VCoP (Pnma) | PBE | highest spin moment of any atom: 0.190 μ_B
YAlO3 (yttrium orthoaluminate) (Imma), under uniaxial strain of +1.5% in the [001] direction | LAK | hole eff. mass (directional harmonic avg.): 1.020 m0
FePtPdNi (Pmmm), ε_biax = +2.4% in the (010) plane | EAM (force field) | V/N: 13 Å³/atom
MnZnO2 (Cm) | SCAN | net magnetization: 0.0 μB per atom
hexagonal close-packed yttrium, under 1.5 GPa pressure | PBE | V/N: 32 Å³/atom [experiment: Y (P63/mmc) at ambient pressure: volume 33.01 Å³/atom (diffraction)]
Zr3Ta3Ga4 (Amm2), ε_biax = +1.6% in the (001) plane | PET-OMat-S (machine-learned potential) | total energy per atom referenced to zero strain: 7.423 meV atom⁻¹ | average in-plane stress (tensile positive): 3.905 GPa
Pt2MnGa (Fm-3m), in the unit cell of Co2MnGa | PBE | density of electronic states g(E) within roughly 0.2 eV on either side of the Fermi level: 0.619 states/eV per atom | avg. Fermi velocity vF: 4.354 10⁵ m/s | spin polarisation near the Fermi level: -37.75 % | highest spin moment of any atom: 3.095 μ_B
Gd2Au2GaP (P-6m2), at 6 GPa | PBEsol | ΔV/V0: -5.779 %
Sr2InSbN4 (C2/m), +1.5% biaxial strain in the (001) plane, other dimensions held | PBE | nearest-neighbor distance averaged over all atoms: 2.353 Å | shortest In–X distance (X in the first shell): 2.374 Å | maximum first-shell bond length around indium: 2.434 Å
2H-tungsten ditelluride (P63/mmc) | r2SCAN (remark: doubtful: it includes the strain energy of another functional's geometry) | formation energy: -0.1 eV/atom [experiment: WTe2 (Pmn21): formation enthalpy -38 kJ/mol, or -0.131 eV/atom (single crystal, 298.15 K, fluorine combustion calorimetry)]
Ga5AlP6 (C222) | HSE06@PBE | calculated smallest direct gap: 2.294 eV
Mg2ScAl3O8 (R-3m) | rigid-ion Morse (force field) | VRH shear modulus G: 78.77 GPa | Hill-averaged Young's modulus: 208.3 GPa | C11: 307.3 GPa | C12: 141.5 GPa | C13: 122.0 GPa | C33: 373.8 GPa
BiSbTe3, isolated sheet | r2SCAN | E_vac − E_CBM: 4.2 eV
SnGeSi2O8 (Cmmm), under 20 GPa pressure | LAK | calculated smallest direct gap: 4.675 eV
La3FeAl2O9 (P4/mmm), under 12 GPa pressure | LDA | density of electronic states g(E) within roughly 0.4 eV on either side of the Fermi level: 0.174 states/eV per atom | spin polarisation near the Fermi level: -59.15 %
Ba3HfTi2O9 (Amm2) | TPSS (remark: doubtful) | hole eff. mass (directional harmonic avg.): 1.248 m0
Pt2Ir2SiGe3 (Pm) | MACE-MPA-0 (machine-learned potential) | VRH shear modulus G: 67.64 GPa | Hill-averaged Young's modulus: 180.3 GPa
Al3PAs2 (P3m1), ε_biax = -0.5% in the (0001) plane | GW (G0W0@PBE) | calculated smallest direct gap: 3.096 eV
NiCuAl3 (P3m1) | PBEsol | density of electronic states g(E) within roughly 0.2 eV on either side of the Fermi level: 0.198 states/eV per atom
Cs2Sn2Cl3Br3 (Pmm2) | r2SCAN | formation energy: -1.6 eV/atom
Au2In (Amm2), ε_biax = +1.5% in the (001) plane | PBE | density of electronic states g(E) within roughly 0.2 eV on either side of the Fermi level: 0.282 states/eV per atom | average in-plane stress (tensile positive): 0.814 GPa
Ba2NiWO6 (barium nickel tungstate) (Fm-3m) | PBEsol | net magnetization: 0.2 μB per atom
GaAl2N3 (P3m1), under uniaxial strain of +3% in the [0001] direction | GW (G0W0@PBE) | calculated band gap Eg: 3.9 eV [experiment: GaAl2N3 (alloy, P63mc): band gap 4.87 eV (film, optical transmittance and reflectance)]
wurtzite indium phosphide, ε_biax = -1% in the (0001) plane | PBEsol | lowest zone-centre optic mode frequency (negative when imaginary): 49.39 cm^-1